Simulation summary

TM predicts that Hf3Zr2C2N3 (#8) has a near-Fermi-level density of states (DOS, window half-width ≈ 0.4 eV) of 0.244 states/eV per atom. HSE12s gives a HfPtPd2(001) slab (#63) (6.9 Å thick) a theoretical band gap E_g of 0.00 eV. hybrid DFT (HSE06) predicts that a Sr2Ca4La(11-20) slab (#156) (3.9 Å thick) (remark: doubtful: it includes the strain energy of another functional's geometry) has a surface energy γ of 0.51 J/m². DFT (r2SCAN) gives FrNaH2 (P4/nmm) a hole eff. mass (directional harmonic avg.) of 1.503 mₑ. SCAN predicts that cubic perovskite CsPbBr3 has a m_e* of 0.23 mₑ. hybrid DFT (HSE06) predicts that La3AlO (Pm-3m) has a near-Fermi-level density of states (DOS, window half-width ≈ 0.4 eV) of 0.489 states/eV per atom. hybrid DFT (HSE06) gives Bi on the Te site (site 3 of 7) in Cd2Hg3Zn2Te7 (#8) (substitution level 1/21) a theoretical largest E_g near the Fermi energy of 0.555 eV and a theoretical energy of the lowest unoccupied state relative to the highest occupied state of 0.000 eV. DFT (r2SCAN) predicts that HfTiO4 (#13) (remark: doubtful: the cells may differ in a second way, such as a distortion that only some of them made, so their differences needn't come from the stated change) has a hole eff. mass (directional harmonic avg.) of 2.128 mₑ. hybrid DFT (HSE06) predicts that BaPtTeO6 (#149) has a theoretical band gap E_g of 4.04 eV. DFT (r2SCAN) gives a neutral vacant N site (site 1 of 4) in Hf4CN3 (#12) (periodic cell with 48 atoms) a mean outward NN displacement Δr around the defect of 0.038 Å and a greatest distance moved by any host atom of 0.048 Å. r2SCAN+rVV10 gives the (110) surface of wolframite-type MgMoO4 (P2/c) (3.6 Å film) an ionisation energy of 7.25 eV. Experimentally, SrSb2 (P21/m) has a = 4.887, b = 4.28, c = 9.177 Å (experimental cell quoted from ICSD entry 52307, on the paper's own axes). DFT (r2SCAN) gives SrSb2 (P21/m) a lattice constant a of 4.954 Å, a unit-cell parameter b of 4.307 Å, a c of 9.327 Å, a D_calc of 5.618 g/cm³, a mean NN distance of 3.083 Å and a β (conventional cell) of 100.4 degrees.